Computed values

| Formula | Space group | System | Method | Remark | Result | measured |
|---|---|---|---|---|---|---|
| HfO4Ti | Pc | +2.4% [010] uniaxial strain | PBE | - | E_strain 3.301 meV per atom; uniaxial stress (+ tensile, − compressive) 3.961 GPa | - |
| SiSn3 | P-4m2 | - | RPBE | - | atomic volume 32.9 Å³ per atom | - |
| AlIn3N4 | Pm | biaxial ε∥ = -1.5%, (001) plane | HSE06@PBE | - | theoretical direct gap Eg,dir 1.386 eV | - |
| Co3S4 | Fd-3m | +1.5% biaxial strain in the (001) plane, other dimensions held | PBE | doubtful | E_strain 5.485 meV per atom | - |
| Cd3SiTe | Pmmm | - | WC | doubtful | density of electronic states g(E) within roughly 0.2 eV on either side of the Fermi level 0.290 states/eV per atom | - |
| O6Pb2SnTi | P4/mmm | - | MACE-MPA-0 (machine-learned potential) | - | formation enthalpy -1.97 eV per atom | - |
| rock-salt AsGa | Fm-3m | - | PBE+D3(BJ) | - | atomic volume 18.9 Å³ per atom | AsGa (F-43m): volume = 22.59 Å³/atom (diffraction) |
| KLaSe6Sn2 | P4/mmm | - | WC | - | density of electronic states g(E) within roughly 0.2 eV on either side of the Fermi level 0.287 states/eV per atom | - |
| AlN4Sc2Y | I4/mmm | -2.4% [001] uniaxial strain | PBE | - | E_strain 7.979 meV per atom; uniaxial stress (+ tensile, − compressive) -9.415 GPa | - |
| S2W | - | two-dimensional structure, ε_biax = +1% in plane | PBEsol | - | minimum optical phonon frequency ω_min at the Γ point (imaginary modes negative) 293.9 cm-1 | - |
| Hf3Nb2Al3 | P63/mcm | on the lattice of Ti3Nb2Al3 | PBE | - | density of electronic states g(E) within roughly 0.4 eV on either side of the Fermi level 0.671 states/eV per atom | - |
| YLaCl6 | P-6 | +2% biaxial strain in the (0001) plane | PBEsol | - | atomic volume 24.8 Å³ per atom | - |
| CaO6Pb2Sr | I-42m | - | optB88-vdW | - | average electron effective mass 0.16 m₀ | - |
| AgAu3O8 | Amm2 | - | AM05 | - | density of electronic states g(E) within roughly 0.4 eV on either side of the Fermi level 0.328 states/eV per atom | - |
| W5GeSi2 | Ima2 | - | vdW-DF2 | doubtful: it includes the strain energy of another functional's geometry | formation enthalpy 0.30 eV per atom | - |
| AlGa2N3 | Cc | - | TASK | - | average electron effective mass 0.24 m₀ | - |